Calculated properties

Formula; Symmetry; System; Theory; Remark; Result; experimental value
orthorhombic K₂VCl₃F; No. 71; (010) facet, t_film = 9.8 Å; PBEsol; not the ground state; magnetic moment 0.4 μB per atom; -
CuNiIrS4; Imma; Al substituting for Ir, 1 in 4; r2SCAN; -; "lattice constant a 6.846 Å; lattice constant b 6.903 Å; lattice constant c 9.660 Å; mean distance from the doped site to its 6 nearest neighbours 2.365 Å; change in volume per atom -0.132 %"; -
monoclinic Sc₂BiSbTe₆; No. 8; isolated sheet, number of layers: 1; LDA; doubtful; electron affinity 4.6 eV; -
tetragonal FeGe₂; No. 140; Cr_Fe center, 1/8 substitution; PBEsol; doubtful; net spin moment of the cell 7.615 μB; -
orthorhombic ordered Zr₀.₅Ti₀.₅TaGe; No. 63; -; PBEsol; -; formation energy -0.6 eV per atom; -
orthorhombic CaCl₂; No. 60; Sc_Ca center, 1/8 substitution; LMBJ; -; "net spin moment of the cell 1 μB; largest spin moment on one atom 0.838 μB"; -
SrPtAgGa2; P4/nmm; -; PBEsol; without LO-TO splitting; highest zone-center phonon 199 cm⁻¹; -
rhombohedral In₃Ga₄P₄As₃; No. 160; neutral V_Ga center (next to 4 As), 42-atom supercell, elemental reference states; PBEsol; -; formation energy 2.0 eV; -
Cu2CdSnTe4; I-42m; In substituting for Cd, 1 in 4; r2SCAN; -; "lattice constant a 6.277 Å; lattice constant c 12.40 Å; mean distance from the doped site to its 4 nearest neighbours 2.840 Å; change in volume per atom 0.959 %"; -
trigonal Mn₃Se₄Te₂; No. 156; neutral Te_Se center (site 1 of 4), simulation box of 36 atoms; rMS-RPBEl; -; "density of states within about 0.4 eV of the Fermi level 0.361 states/eV per atom; spin polarisation near the Fermi level 66.22 %; net spin moment of the cell 36.67 μB; largest spin moment on one atom 3.459 μB"; -
trigonal Sr₂CaO₃; No. 164; (101̄0) facet, t_film = 6.1 Å; HSE06; -; theoretical band gap 2.2 eV; -
La2Ni2GeAs; Amm2; -; r2SCAN; -; volume 21 Å³ per atom; -
rhombohedral V₃Cr₄; No. 160; Ta_V center (site 1 of 3), 1/12 substitution; r2SCAN+rVV10; -; density of states within about 0.4 eV of the Fermi level 0.807 states/eV per atom; -
UVC2; Pnma; -; HSE06; doubtful: the average over energy may be far from the value at the Fermi level itself, and can even change the other way; density of states within about 0.4 eV of the Fermi level 0.535 states/eV per atom; -
monoclinic ScSbSeTe₂; No. 12; -; rev-vdW-DF2; -; density of states within about 0.4 eV of the Fermi level 0.214 states/eV per atom; -
θ-MnN; -; Cd_Mn center, 1/16 substitution; BEEF-vdW; doubtful: it includes the strain energy of another functional's geometry; substitution energy 3.2 eV; -
tetragonal LaPtGa₃; No. 107; -; HISS; -; density of states within about 0.2 eV of the Fermi level 0.347 states/eV per atom; -
tetragonal YAu₂GaAl; No. 129; neutral V_Au center (4-fold site), 30-atom supercell, elemental reference states; PBEsol; -; formation energy 1.2 eV; -
Cd2HgZnTe4; P-42m; In substituting for Zn, 1 in 4; HSE06; doubtful: it includes the strain energy of another functional's geometry; substitution energy 0.9 eV; -
monoclinic PtSe₂Br₂; No. 12; isolated sheet, number of layers: 1; HLE17; -; ionization energy 7.6 eV; -
monoclinic ordered In₀.₇₅Ga₀.₂₅Se₀.₇₅S₀.₂₅; No. 6; isolated sheet, 2-layer slab; r2SCAN+D4; doubtful; electron affinity 4.2 eV; -
orthorhombic Ca₃Cu₂O₅; No. 71; neutral Oᵢ center, simulation box of 50 atoms; AM05; -; density of states within about 0.4 eV of the Fermi level 0.209 states/eV per atom; -
orthorhombic ZnGeN₂; -; -; r2SCAN; -; volume 11 Å³ per atom; volume 11.40 Å³/atom (diffraction)
monoclinic KGaSe₂; No. 15; (001) facet, t_film = 5.4 Å; HSE06; -; theoretical band gap 3.5 eV; -
Rh₅CoAl₄; -; (110) surface slab, thickness ≈ 8 Å, Ni substituted for the outermost Al; HSE06; -; theoretical band gap 0.0 eV; -
La3Pt4Ge4; Immm; neutral Ge vacancy (3-fold site), 33-atom cell; r2SCAN; -; density of states within about 0.4 eV of the Fermi level 0.608 states/eV per atom; -
orthorhombic BaNb₆ZnO₉; No. 25; middle dopant pair; HSE06; -; density of states within about 0.4 eV of the Fermi level 0.177 states/eV per atom; -
monoclinic ordered YSc₀.₅Ga₀.₅N₂; No. 12; (010) facet, t_film = 6.5 Å; HSE06; -; theoretical band gap 2.0 eV; -
tetragonal Sc₂Cu₂Bi; No. 127; (101) facet, t_film = 6.7 Å; HSE06; -; density of states within about 0.2 eV of the Fermi level 0.454 states/eV per atom; -
trigonal ordered In₀.₆₂₅Ga₀.₃₇₅Se₀.₆₂₅S₀.₃₇₅; No. 156; Sb_S center (site 1 of 3), 1/9 substitution; HSE06+D3(BJ); doubtful: it includes the strain energy of another functional's geometry; substitution energy 1.9 eV; -
monoclinic SrZnC₂N₄; No. 11; Ge_C center (site 1 of 2), 1/8 substitution; SevenNet-l3i5 (machine-learned potential); -; substitution energy 3.2 eV; -
Mo2GaC; R3m; -; SevenNet-l3i5 (machine-learned potential); without LO-TO splitting; highest zone-center phonon 510 cm⁻¹; -